Calculated properties

trigonal MgZn2N2 in P-3m1, under biaxial strain of +2% in the (0001) plane, other dimensions fixed by DFT (r2SCAN) => strain energy 9.820 meV atom⁻¹, mean in-plane normal stress in the tension-positive convention 7.020 GPa
Ir10CoNi in I4/mmm by HISS (remark: doubtful: the cell isn't fully relaxed) => density of states N(E) averaged over approximately EF ± 0.4 eV 0.565 states/eV per atom, spin polarization around the Fermi energy 1.54 %, maximum site-projected spin moment 2.374 μB, mixing enthalpy with respect to P4/mmm Ir5Ni and P4/mmm Ir5Co -22.84 meV atom⁻¹
cubic HfAuGa in F-43m, (001) in-plane biaxial strain of +2% by DFT (r2SCAN) => strain energy 8.138 meV atom⁻¹, mean in-plane normal stress in the tension-positive convention 3.280 GPa
KNa2PO3S in Cm by MGGAC => calculated energy band gap 5.3 eV
hexagonal GaAlSe2 in P-6m2 by r2SCAN+D3(BJ) => wavenumber of the lowest-lying optical phonon at the Brillouin zone centre (negative if imaginary) 19.39 cm^-1
La2NiSi in R3m, on the lattice of La2NiGa by DFT (r2SCAN) => average nearest-neighbor distance ⟨dNN⟩ 2.790 Å, average distance from the Si site to its 3 nearest neighbors 2.566 Å
trigonal In4Bi in P-3m1 by HISS => mean atomic volume 28 Å3/atom
cubic PtNi7 in Fm-3m by DFT (r2SCAN) (remark: without LO-TO splitting) => top zone-centre optical mode 299 cm^-1
hexagonal Sr2AuCuAs2 in P-6m2 by DFT (PBEsol) => modulus of rigidity (Hill average) 36.97 GPa, Hill-averaged Young's modulus 92.84 GPa, C11 142.0 GPa, C12 54.09 GPa, C13 34.50 GPa, C33 75.41 GPa
orthorhombic RhPdZnGa in Cmm2 by optPBE-vdW => mean atomic volume 14 Å3/atom
monoclinic CaSbO2Cl in P21/m, (001) in-plane biaxial strain of +2% by DFT (PBEsol) => low-frequency dielectric constant 15
tetragonal TiPt3 in I4/mmm by hybrid DFT (HSE06) => mean atomic volume 15 Å3/atom [expt.: TiPt3 (P-3m1): volume = 14.61 Å³/atom (diffraction)]
rhombohedral LaZrN2 in R-3m by optB86b-vdW => enthalpy of formation -1.8 eV atom⁻¹
monoclinic Ag3Au3Zn4 in C2/m by DFT (PBEsol) => density of states N(E) averaged over approximately EF ± 0.4 eV 0.254 states/eV per atom, highest Gamma-point phonon wavenumber of the calculated cell 188.8 cm^-1, mixing enthalpy with respect to Immm Au3Zn2 and Immm Ag3Zn2 -29.79 meV atom⁻¹
rutile GeO2 in P42/mnm, +1.6% uniaxial strain along [001] by rigid-ion Morse (force field) => mean atomic volume 9 Å3/atom [expt.: unstrained GeO2 (P42/mnm): volume = 9.26 Å³/atom (diffraction)]
rhombohedral bismuth indate in R-3 by MACE-MPA-0 (machine-learned potential) => enthalpy of formation -1.5 eV atom⁻¹
cubic BaMg3Te4 in Pm-3m by DFT (r2SCAN) => density ρ 4.671 g/cm³, average nearest-neighbor distance ⟨dNN⟩ 3.176 Å, cell length a 6.351 Å, average distance from the Mg site to its 6 nearest neighbors 3.176 Å
Li2LaAlO4 in I-42m by hybrid DFT (HSE06) => mean atomic volume 11 Å3/atom
orthorhombic InAl4P5 in Imm2, applied [100]–[001] shear of +6.75% by DFT (r2SCAN) => wavenumber of the lowest-lying optical phonon at the Brillouin zone centre (negative if imaginary) 77.15 cm^-1, ε∞ (isotropic average) 7.803, direction-averaged n(0) 2.793
rhombohedral Ra2AsI in R-3m, [11-20] axis strained uniaxially by -3% by DFT (PBEsol) (remark: without LO-TO splitting) => top zone-centre optical mode 133 cm^-1
Ni3Sn in I4/mmm, -3% biaxial strain in the (110) plane by WC (remark: without LO-TO splitting) => top zone-centre optical mode 265 cm^-1
tetragonal TaPd in P4/nmm by hybrid DFT (HSE06) => calculated energy band gap 0.0 eV
tetragonal MnCo5Sb in P4/mmm by MACE-MPA-0 (machine-learned potential) => C44 64.34 GPa, Hill-averaged Poisson ratio 0.311, polycrystalline P-wave velocity 4.881 km s⁻¹, transverse acoustic velocity vT in polycrystalline form 2.558 km s⁻¹, θD from elastic constants 362.1 K
Pt2B in P63/mmc, +2.25% biaxial strain in the (0001) plane by DFT (PBEsol) => density of states N(E) averaged over approximately EF ± 0.2 eV 0.575 states/eV per atom, mean in-plane normal stress in the tension-positive convention 7.217 GPa
ZnAsS3 in C2/m by r2SCAN+D3(BJ) => mean atomic volume 21 Å3/atom
cubic Sc6Al2CN in Fm-3m, [111] axis strained uniaxially by +1.2% by hybrid DFT (HSE06) => calculated energy band gap 0.0 eV
cubic LiZrRhSn in F-43m, (001) in-plane biaxial strain of -2.25% by DFT (PBEsol) => strain energy 10.75 meV atom⁻¹, mean in-plane normal stress in the tension-positive convention -4.636 GPa
rhombohedral KAuICl in R3m by DFT (r2SCAN) => wavenumber of the lowest-lying optical phonon at the Brillouin zone centre (negative if imaginary) 48.51 cm^-1, ε∞ (isotropic average) 2.565, direction-averaged n(0) 1.601, double refraction (ne − no) 0.288
Bi3S3O2 in I4/mmm, +1.5% uniaxial strain along [100] by r2SCAN+D3(BJ)-ATM => mean atomic volume 21 Å3/atom [expt.: unstrained Bi3S3O2 (I4/mmm): volume = 20.31 Å³/atom (diffraction)]
pyrophyllite dehydroxylate (Al2Si4O11), under biaxial strain of +2.25% in the (001) plane, other dimensions fixed by HSE06+D3(BJ) (remark: without LO-TO splitting) => top zone-centre optical mode 1106 cm^-1
rhombohedral Al5P2AsSb2 in R3m, (0001) in-plane biaxial strain of -3% by DFT (r2SCAN) => mean atomic volume 23 Å3/atom
tetragonal CuHg2ScSe4 in I-4 by DFT (PBEsol) (remark: doubtful) => hole effective mass (harmonic mean over directions) 1.355 m0